Calculated properties

With r²SCAN, we obtain for Tc3RuO (space group P-3m1) (no spin) a formation enthalpy of -0.49 eV atom⁻¹. Calculations on YIr3 (space group Pbcm) with r²SCAN yield a formation enthalpy of -0.66 eV atom⁻¹. Calculations on KLiSn2 (space group I41/acd) with r²SCAN+rVV10 yield a formation enthalpy of -0.29 eV atom⁻¹. Calculations on pyrochlore Y2Ti2O7 with PBEsol yield a formation enthalpy of -3.43 eV atom⁻¹. Measurements on it find a formation enthalpy of -3870 kJ/mol (powder, 298.15 K, oxide melt solution calorimetry). Calculations on MnPd12Au8In3 (space group P3m1) with r²SCAN yield a formation enthalpy of -0.30 eV atom⁻¹. With r²SCAN+rVV10, we obtain for PbSnP4N8 (space group R3m) a formation enthalpy of -0.51 eV atom⁻¹. With r²SCAN, we obtain for WMnIr2 (space group P4/mmm) a formation enthalpy of -0.38 eV atom⁻¹. With r²SCAN, we obtain for Mo3Sb2O12 (space group Pbcn) a formation enthalpy of -1.86 eV atom⁻¹.